Computed values

In2PdLa3Mg3, (10-10) film, about 13 Å thick (on the ordered crystal's own axes), with Sn for the outermost In
functional: GGA-PBEsol
mean distance to the closest neighbouring atom: 2.971 Å
height difference Δz between the highest and lowest atoms: 11.68 Å
nearest-neighbor distance between a substituted site and the rest of the film: 2.977 Å

Sr3Ga2As4 (C2/m), Cd substituting for Ga, 1 in 6
functional: AM05
electronic density of states near the Fermi level (within about 0.4 eV): 0.247 states/eV per atom

(110) Co3Si surface (No. 63), 14.2 Å film
functional: N12
WF: 4.13 eV

V4Pd5 (I4/mmm), (001) surface, 3.7 Å film
functional: MEAM (force field)
surface energy: 2.28 J m⁻²

GaInSb2 (No. 6)
functional: r²SCAN
a: 7.775 Å
b-axis length: 4.487 Å
c-axis lattice parameter: 11.01 Å

Al4RbK3As4O2 (No. 1)
functional: SevenNet-0+D3(BJ) (machine-learned potential)
cell volume per atom: 22.9 Å^3/atom

Ti2PtSi2 (P4/mbm), neutral Ti vacancy, 30-atom cell
functional: r2SCAN+SOC
electronic density of states near the Fermi level (within about 0.4 eV): 0.526 states/eV per atom

TaHf2S3Se3 (No. 146), sheet, 1 layer
functional: r2SCAN-L
calculated band gap: 0.00 eV

ε-InSe (P-6m2)
functional: HSE
calculated largest energy gap near the Fermi level: 1.161 eV
calculated electronic gap between occupied and empty levels: 1.161 eV
experiment: band gap 1.31 eV (4 K, near-band-edge photoluminescence peak)

cubic K2SiH6, F substitutional on H (F_H), 1 in 24
functional: r²SCAN
a: 7.766 Å
mean nearest-neighbor distance dNN of the dopant site: 1.793 Å
relative variation of the volume per atom: 0.744 %

AlGa2P3 (No. 6), Sn substitutional on Al (Sn_Al) (site 1 of 2), 1 in 4
functional: r2SCAN+D3(BJ)-ATM
energy of substitution: 2.46 eV

ZnMg3Ca2 (No. 166), neutral interstitial O (O_i), 24-atom cell, from the pure elements
functional: r2SCAN+D3(BJ)
remark: doubtful
E_f: -4.96 eV

Zn4CdTe5 (No. 8), neutral Te monovacancy (V_Te) (site 2 of 5), 30-atom cell
functional: DFT-LDA
calculated largest energy gap near the Fermi level: 1.466 eV
calculated electronic gap between occupied and empty levels: 1.466 eV

WFe2Ni (I-4m2), (100) surface, 7.2 Å film
functional: HSEsol
calculated band gap: 0.00 eV

Rh2Ir3 (No. 139), neutral Ir monovacancy (V_Ir) (next to 8 Ir and 4 Rh), 25-atom cell
functional: GGA-PBEsol
electronic density of states near the Fermi level (within about 0.4 eV): 1.097 states/eV per atom

Pt5RuTi2 (No. 55)
functional: BEEF-vdW
electronic density of states near the Fermi level (within about 0.4 eV): 0.551 states/eV per atom

(100) CsCNSe surface (No. 62), 12.1 Å film
functional: SCAN+rVV10
remark: doubtful: it includes the strain energy of another functional's geometry
surface energy: 0.20 J m⁻²

In2TeSe (P-6m2), Zn substituting for In (next to 1 In and 3 Te), 1 in 16
functional: sX-LDA
calculated electronic gap between occupied and empty levels: 0.000 eV

InHBr (No. 12)
functional: PET-OMAD-S (machine-learned potential)
remark: doubtful: it relaxed to a cell whose proportions differ from the given one's by over 8%
E_form: -0.44 eV per atom

Ga7AlSb8 (Amm2)
functional: r2SCAN+SOC
calculated largest energy gap near the Fermi level: 0.261 eV
calculated electronic gap between occupied and empty levels: 0.261 eV

YNi2Ge (P63/mmc)
functional: GGA-PBEsol
remark: without LO-TO splitting
top zone-centre optical mode: 260 cm⁻¹

(110) MoNb2Ti surface (No. 225), 6.8 Å film
functional: optB88-vdW
remark: doubtful: it includes the strain energy of another functional's geometry
surface energy: 2.28 J m⁻²

SnSi2N4 (No. 6), Cr substitutional on Si (Cr_Si) (site 3 of 4), 1 in 8
functional: r²SCAN
a: 7.894 Å
b-axis length: 3.099 Å
c-axis lattice parameter: 8.049 Å
average distance from the dopant site to its 4 nearest neighbors: 1.828 Å
relative variation of the volume per atom: 1.717 %

Ga4In3PAs6 (No. 8), Ge substitutional on As (Ge_As) (site 5 of 6), 5.56% Ge
functional: GGA-PBEsol
calculated electronic gap between occupied and empty levels: 0.000 eV

ZnIn2Se4 (P3m1)
functional: HSE06+D3(BJ)
calculated lowest direct bandgap: 0.759 eV
experiment: ZnIn2Se4 (alloy, I-42m): smallest direct gap 1.82 eV

In2Rh4LaCa (No. 187), neutral Ca monovacancy (V_Ca), 32-atom cell, from the pure elements
functional: MACE-MPA-0 (machine-learned potential)
E_f: 3.04 eV

HgSn2MgTe4 (No. 10)
functional: vdW-DF3-opt1
electronic density of states near the Fermi level (within about 0.4 eV): 0.316 states/eV per atom

InPu (No. 123)
functional: TM
remark: doubtful: it includes the strain energy of another functional's geometry
E_form: -0.42 eV per atom

PtZrSSe3 (No. 8), sheet, 2 layers
functional: r2SCAN+D3(BJ)
remark: doubtful
valence band maximum below the vacuum level: 5.42 eV

KNaTa2O6 (Fm-3m), Cs substituting for K, 1 in 4
functional: AM05
remark: doubtful: it includes the strain energy of another functional's geometry
energy of substitution: 1.52 eV

SnSrO3 (No. 20), neutral O monovacancy (V_O) (site 2 of 4), 40-atom cell
functional: HSE
mean outward relaxation of the nearest neighbours around the defect: -0.047 Å
maximum host-atom displacement Δr_max: 0.262 Å

(110) AlRh8 surface (No. 139), 11.3 Å film
functional: r²SCAN
WF: 4.93 eV